Task: estimate the PBEsol result for La$_2$Ru$_3$Fe$_3$Si$_4$ [P2/m, monoclinic].
Answer: electronic DOS in a window of about ±0.4 eV centered on the Fermi energy 0.853 states/eV per atom, spin polarization P close to the Fermi level -41.76 %, max. atomic spin moment m$_s$ 1.380 μ_B, arithmetic mean of the Voigt and Reuss shear moduli 81.40 GPa and VRH-averaged elastic modulus E 210.2 GPa

Task: estimate the PBE result for ordered W$_{0.5}$Mo$_{0.5}$N [P3m1, trigonal] (-2% (0001) biaxial strain).
Answer: strain along the (0001) plane normal 1.203 %

Q: What does r²SCAN give for TiVO$_4$ [I$\bar{4}$m2, tetragonal] (F$_{222}$ before optimization)?
A: The electronic DOS in a window of about ±0.2 eV centered on the Fermi energy is 0.546 states/eV per atom, the spin polarization P close to the Fermi level is 99.99 % and the max. atomic spin moment m$_s$ is 0.857 μ_B.

Q: What does r2SCAN+rVV10 give for SnSeTe [P-3m1]?
A: The ΔE$_f$ is -0.13 eV per atom.

As measured, CuScO2 (R-3m) has a volume of 12.75 Å³/atom (diffraction).
Task: estimate the PBEsol result for delafossite CuScO$_2$ [R$\bar{3}$m, rhombohedral].
Answer: atomic volume 12.5 Å³ per atom

Task: estimate the PBEsol result for FeNiGe [P6$_3$/mmc, hexagonal] (remark: not the ground state).
Answer: net magnetization 0.69 μB/atom

Q: What does PET-OMat-S (machine-learned potential) give for Hf$_2$TiN$_3$ [Immm, orthorhombic] (+0.8% (001) biaxial strain)?
A: The strain energy is 2.047 meV atom⁻¹ and the average in-plane stress (tensile positive) is 3.682 GPa.

Experimentally, unstrained CdSe (P63mc) has a volume of 28.05 Å³/atom (diffraction).
Task: estimate the Stillinger-Weber (force field) result for wurtzite CdSe [P63mc] (-0.75% biaxial strain in the (0001) plane).
Answer: atomic volume 27.4 Å³ per atom

Task: estimate the LDA result for NaAlSi [P4/nmm] (-1% biaxial strain in the (110) plane).
Answer: electronic DOS in a window of about ±0.2 eV centered on the Fermi energy 0.140 states/eV per atom, strain energy 0.908 meV atom⁻¹ and average in-plane stress (tensile positive) -0.766 GPa

Task: estimate the MACE-MPA-0 (machine-learned potential) result for YGa$_2$N$_3$ [Immm, orthorhombic].
Answer: lowest zone-center optical phonon frequency (negative if imaginary) -259.3 cm^-1

Task: estimate the r²SCAN result for WNi [P4/mmm, tetragonal].
Answer: atomic volume 13.1 Å³ per atom

Q: What does WC give for HfZr$_2$CN$_2$ [P$\bar{3}$m1, trigonal]?
A: The electronic DOS in a window of about ±0.2 eV centered on the Fermi energy is 0.289 states/eV per atom.

When unstrained La2Ti2O7 (P21) is measured, the volume is 12.65 Å³/atom (diffraction).
Task: estimate the PBEsol result for pyrochlore La2Ti2O7 [Fd-3m] (+2% biaxial strain in the (110) plane).
Answer: atomic volume 13.0 Å³ per atom

Task: estimate the PET-OMat-S+D3(BJ) (machine-learned potential) result for ordered W$_{0.5}$Mo$_{0.5}$SSe [P$\bar{6}$m2, hexagonal] (-1.5% (0001) biaxial strain).
Answer: atomic volume 18.2 Å³ per atom

Task: estimate the GFN1-xTB (tight binding) result for wurtzite SiC ([11$\bar{2}$0] axis strained uniaxially by -1.5%).
Answer: lowest zone-center optical phonon frequency (negative if imaginary) 233.3 cm^-1

Q: What does SevenNet-l3i5 (machine-learned potential) give for TiTaNbC$_3$ [P3m1, trigonal]?
A: The atomic volume is 11.0 Å³ per atom.

Task: estimate the r²SCAN result for CuCo6Ni5 [P3m1].
Answer: electronic DOS in a window of about ±0.4 eV centered on the Fermi energy 0.851 states/eV per atom, spin polarization P close to the Fermi level -66.57 % and max. atomic spin moment m$_s$ 1.960 μ_B

Task: estimate the r²SCAN result for RuPd$_2$Co$_3$Si$_3$ [Amm2, orthorhombic] (+1.5% [001]/[100] shear strain).
Answer: calculated electronic band gap 0.00 eV

Q: What does r²SCAN give for ScCu$_2$InO$_4$ [P$\bar{3}$m1, trigonal] (-1.5% (0001) biaxial strain)?
A: The unit cell dimension a is 3.217 angstrom, the unit-cell parameter c is 11.60 angstrom, the ρ$_{calc}$ is 5.603 g/cm3, the average nearest-neighbor distance ⟨d$_{NN}$⟩ is 1.909 angstrom, the minimum first-shell coordination distance d$_{min}$ of Cu is 1.827 angstrom and the maximum first-shell bond length around copper is 1.841 angstrom.

Measurements on Si3N4 (amorphous) find an electron mass of 0.5 m_e (film, approximate value).
Q: What does LDA give for alpha-Si$_3$N$_4$ (-1.5% (0001) biaxial strain)?
A: The effective mass of electrons is 0.69 m_e.

Q: What does PBEsol give for ordered Hf$_{0.5}$Ti$_{0.5}$SnO$_4$ [P3m1, trigonal] ([0001] axis strained uniaxially by +0.5%)?
A: The atomic volume is 28.4 Å³ per atom.

Task: estimate the PBE result for Sr$_4$CoPd$_4$P$_5$ [Cmcm, orthorhombic].
Answer: unit cell dimension a 4.079 angstrom, unit cell dimension b 31.41 angstrom and unit-cell parameter c 8.818 angstrom

Q: What does MACE-MPA-0+D3(BJ) (machine-learned potential) give for HfSSe [P$\bar{3}$m1, trigonal] (ordered, space group P$\bar{3}$m1, 12% unlike pairs)?
A: The ΔE$_f$ is -1.53 eV per atom.

Task: estimate the PBE+D3(BJ) result for VAsO$_5$ [Pmn2$_1$, orthorhombic] (-0.75% (001) biaxial strain).
Answer: strain energy 0.426 meV atom⁻¹ and average in-plane stress (tensile positive) -0.454 GPa

Q: What does r2SCAN+rVV10 give for hexagonal BN ((0001) in-plane biaxial strain of -4.5%, no out-of-plane cell relaxation)?
A: The strain energy is 143.4 meV atom⁻¹ and the average in-plane stress (tensile positive) is -63.46 GPa.

As measured, RbH (Fm-3m) has a density of 2.6 g/cm³ (cubic, 298 K) and a = 6.04 Å (NaCl type (B1)).
Task: estimate the PBEsol result for rock-salt RbH [Fm$\bar{3}$m, cubic].
Answer: ρ$_{calc}$ 2.759 g/cm3, average nearest-neighbor distance ⟨d$_{NN}$⟩ 2.963 angstrom, unit cell dimension a 5.927 angstrom and average Rb-site bond length (6 nearest neighbors) 2.963 angstrom

Experimentally, MnRh (tetragonal CuAu (L1_0) type, P4/mmm) has an ordered moment of 2.3 μB (for Mn, 77 K, neutron diffraction).
Task: estimate the PBEsol result for MnRh [Pm$\bar{3}$m, cubic].
Answer: electronic DOS in a window of about ±0.2 eV centered on the Fermi energy 0.768 states/eV per atom, mean magnitude of the group velocity on the Fermi surface 4.129 10⁵ m/s, spin polarization P close to the Fermi level 77.25 % and max. atomic spin moment m$_s$ 3.377 μ_B

Task: estimate the LAK result for Sn2NbTiO6 [I4mm].
Answer: calculated electronic band gap 0.00 eV

Task: estimate the PBEsol result for a sheet of Bi2S3.
Answer: calculated direct gap E$_g$,dir 1.515 eV

Experimentally, CdGa2O4 (Fd-3m) has a band gap of 3.5 eV (powder, diffuse reflectance).
Q: What does LDA give for spinel CdGa2O4 [Fd-3m]?
A: The calculated electronic band gap is 1.47 eV.

Measurements on unstrained CdTe (F-43m) find a highest zone-centre phonon of 141 cm⁻¹ (Raman scattering).
Task: estimate the PBEsol+D3 result for zinc-blende CdTe (-1.5% (001) biaxial strain) (remark: without LO-TO splitting).
Answer: highest phonon wavenumber at q = 0 (without LO–TO splitting) 155 cm^-1

Task: estimate the MACE-MPA-0 (machine-learned potential) result for YScV$_2$O$_6$ [P$\bar{3}$m1, trigonal].
Answer: arithmetic mean of the Voigt and Reuss shear moduli 58.33 GPa, VRH-averaged elastic modulus E 156.1 GPa, C11 240.1 GPa, C12 147.4 GPa, C13 115.0 GPa and C33 217.8 GPa